Computed values

orthorhombic Au4SnGeSb2 [Cmmm] by r2SCAN => density ρ 11.41 g/cm^3, average nearest-neighbor distance 2.765 Å
Fe7InCN [P42/mmc] by PBEsol+DMFT => largest persistent d-electron local moment in the paramagnet 2.705 μB, largest instantaneous d-electron local moment 2.887 μB
triclinic C20H20F6O4PS12 [P-1], under an applied pressure of 1.5 GPa by rVV10 (remark: without LO-TO splitting) => maximum zone-center phonon frequency (no LO-TO splitting) 3100 cm-1
tetragonal YMnCuSb2 [I-4m2] by SevenNet-0 (machine-learned potential) (remark: not the ground state; without LO-TO splitting) => maximum zone-center phonon frequency (no LO-TO splitting) 189 cm-1
cubic TbCu4Au [F-43m] by SevenNet-0 (machine-learned potential) => formation energy per atom -0.34 eV atom⁻¹
Ta2FeCu [P4/mmm] by r2SCAN => longitudinal sound speed in the polycrystalline material 4.507 km/s, transverse wave speed cT in a polycrystalline solid 1.946 km/s, θD from the mean sound velocity 267.6 K
tetragonal CdRuNi2C [P4/mmm] by r2SCAN => density of states within about 0.2 eV of the Fermi energy 0.368 states/eV per atom
L12 FePd3 [Pm-3m], uniaxially strained by -2.4% along [110] by HSE06 => net magnetic moment μ 1.15 μ_B/atom [observed: unstrained FePd3 (Cu3Au type, Pm-3m): saturation moment per atom 1 μB (approximate value)]
rhombohedral Ca2InSbO6 [R3] by HSE06 => calculated electronic band gap 3.91 eV [observed: Ca2InSbO6 (P21/c): band gap 4.5 eV (powder, diffuse reflectance)]
monoclinic NiAl2 [C2/m], (100) in-plane biaxial strain of +1.5% by PET-MAD-S 1.6 (machine-learned potential) => cell volume per atom 13.6 A^3/atom
cubic PdAgZnAl [F-43m] by AM05 => density of states within about 0.4 eV of the Fermi energy 0.277 states/eV per atom
rhombohedral Ga2Al5As4Bi3 [R3m] by PET-OMAD-S (machine-learned potential) => K0 52 GPa
orthorhombic SnSe [Pnma] by r²SCANh => calculated direct band gap 1.555 eV [observed: smallest direct gap 1.06 eV (orthorhombic layered, single crystal, 300 K, spectroscopic ellipsometry)]
tetragonal RuCuAl3 [I4mm] by r²SCAN-L => density of states within about 0.2 eV of the Fermi energy 0.251 states/eV per atom
Mg2Zn3S4Te [R3m] by PET-OMAD-S (machine-learned potential) => elastic stiffness constant C44 14.79 GPa, νH 0.340, longitudinal sound speed in the polycrystalline material 4.822 km/s, transverse wave speed cT in a polycrystalline solid 2.376 km/s, θD from the mean sound velocity 282.5 K
tetragonal Rb2SnH5F [I4mm] by optPBE-vdW => cell volume per atom 18.0 A^3/atom
tellurite (TeO2), (001) in-plane biaxial strain of -4.5% by HSE06+D3 (remark: doubtful: two programs disagree under rev-vdW-DF2) => elastic strain energy 18.91 meV/atom
monoclinic NaBiTi2O6 [C2/m] by PBEsol => K0 70 GPa
tetragonal YCu2Sn2 [P4/nmm] by HSE06 => cell volume per atom 20.5 A^3/atom
tetragonal Mn2NiAl3 [P4/mmm] by BLYP (remark: doubtful: it includes the strain energy of another functional's geometry) => formation energy per atom -0.36 eV atom⁻¹
tetragonal Cu2InGaSe4 [I-4] by SOGGA => cell volume per atom 23.6 A^3/atom
orthorhombic Ti3ZrNb2GeSi2 [Amm2] by r2SCAN => cell volume per atom 16.6 A^3/atom
K3SeO4F [P-43m], on the lattice of K3TeO4F by r2SCAN => calculated electronic band gap 4.72 eV
tetragonal Pb2Cd2S3Te [P4mm] by PBEsol => cell volume per atom 25.5 A^3/atom